First-principles data

At the r²SCAN+U level, rhombohedral ZnNiO3 (R-3) (temperature: 300) shows a κ_ph ∥ c (300 K, BTE, r2SCAN with Hubbard U) of 9.38 W/(m K).

According to r²SCAN+U, monoclinic Hg2Ni3O8 (C2/m) (temperature: 300) has a κ_ph ∥ c (300 K, BTE, r2SCAN with Hubbard U) of 8.80 W/(m K).

At the r²SCAN+U level, orthorhombic CsCuO (Pnma) (temperature: 300) shows a κ_ph ∥ c (300 K, BTE, r2SCAN with Hubbard U) of 0.90 W/(m K).

At the r²SCAN+U level, monoclinic Sr3WO6 (tristrontium tungstate) (P21/c) (temperature: 300) shows a κ_ph ∥ c (300 K, BTE, r2SCAN with Hubbard U) of 1.44 W/(m K).

According to r²SCAN+U, orthorhombic BaCu2O4 (Fmmm) (temperature: 300) has a κ_ph ∥ c (300 K, BTE, r2SCAN with Hubbard U) of 4.18 W/(m K).

According to r²SCAN+U+rVV10, NaTi2BrCl8 (P21/m) (temperature: 300) has a κ_ph ∥ c (300 K, BTE, r2SCAN with Hubbard U) of 0.51 W/(m K).

At the r²SCAN+U level, Ti5Sn3O16 (P-4m2) (temperature: 300) shows a κ_ph ∥ c (300 K, BTE, r2SCAN with Hubbard U) of 2.57 W/(m K).

According to r²SCAN+U, rhombohedral MgNi(BO3)2 (R-3) (temperature: 300) has a κ_ph ∥ c (300 K, BTE, r2SCAN with Hubbard U) of 15.20 W/(m K).

According to r²SCAN+U, rhombohedral AgCu3O2 (R-3m) (temperature: 300) has a κ_ph ∥ c (300 K, BTE, r2SCAN with Hubbard U) of 3.21 W/(m K).

According to r²SCAN+U, spinel zinc cobaltite (temperature: 300) has a κ_ph ∥ c (300 K, BTE, r2SCAN with Hubbard U) of 61.52 W/(m K).

At the r²SCAN+U level, tetragonal Ti3GeO8 (P-4m2) (temperature: 300) shows a κ_ph ∥ c (300 K, BTE, r2SCAN with Hubbard U) of 6.33 W/(m K).

At the r²SCAN+U level, orthorhombic PtTiO4 (Cmmm) (temperature: 300) shows a κ_ph ∥ c (300 K, BTE, r2SCAN with Hubbard U) of 48.66 W/(m K).

At the r²SCAN+U level, hexagonal BaNiO3 (barium nickel trioxide) (P63cm) (temperature: 300) shows a κ_ph ∥ c (300 K, BTE, r2SCAN with Hubbard U) of 39.18 W/(m K).

At the r²SCAN+U level, monoclinic V2WO8 (P21/c) (temperature: 300) shows a κ_ph ∥ c (300 K, BTE, r2SCAN with Hubbard U) of 1.70 W/(m K).

According to r²SCAN+U, tetragonal CaThV2O8 (I-4) (temperature: 300) has a κ_ph ∥ c (300 K, BTE, r2SCAN with Hubbard U) of 2.30 W/(m K).

At the r²SCAN+U level, trigonal KCuRh2O4 (P-3m1) (temperature: 300) shows a κ_ph ∥ c (300 K, BTE, r2SCAN with Hubbard U) of 13.46 W/(m K).

At the r²SCAN+U level, rhombohedral CoAl3O6 (R3) (temperature: 300, grain: 20) shows a κ_ph ∥ c (300 K, BTE, r2SCAN with Hubbard U) of 37.45 W/(m K).

According to r²SCAN+U, HfW3O8 (P3m1) (temperature: 300, grain: 50) has a κ_ph ∥ c (300 K, BTE, r2SCAN with Hubbard U) of 12.03 W/(m K) and a κ_L/κ_L,bulk for 50 nm grains at 300 K (r2SCAN+U) of 40 %.

At the r²SCAN+U level, hexagonal Cu3Co4AuO8 (P-6m2) (temperature: 300) shows a κ_ph ∥ c (300 K, BTE, r2SCAN with Hubbard U) of 41.40 W/(m K).

According to r²SCAN+U, triclinic SrPbCu4O4 (P-1) (temperature: 300) has a κ_ph ∥ c (300 K, BTE, r2SCAN with Hubbard U) of 0.90 W/(m K).

At the r²SCAN+U level, monoclinic SrMoO4 (strontium molybdate(VI)) (P21/c) (temperature: 300) shows a κ_ph ∥ c (300 K, BTE, r2SCAN with Hubbard U) of 1.28 W/(m K). In experiments on SrMoO4 (I41/a), the thermal conductivity is 4.16 W/(m K) (along c, 295 K, quoted from Flournoy and Brixner 1965).

According to r²SCAN+U, monoclinic LiCuO2 (C2/m) (temperature: 300) has a κ_ph ∥ c (300 K, BTE, r2SCAN with Hubbard U) of 6.15 W/(m K).

According to r²SCAN+U, tetragonal NaCuO (I4/mmm) (temperature: 300) has a κ_ph ∥ c (300 K, BTE, r2SCAN with Hubbard U) of 5.38 W/(m K).

At the r²SCAN+U+rVV10 level, rhombohedral Ba2SrNi3O9 (R-3c) (temperature: 300) shows a κ_ph ∥ c (300 K, BTE, r2SCAN with Hubbard U) of 2.45 W/(m K).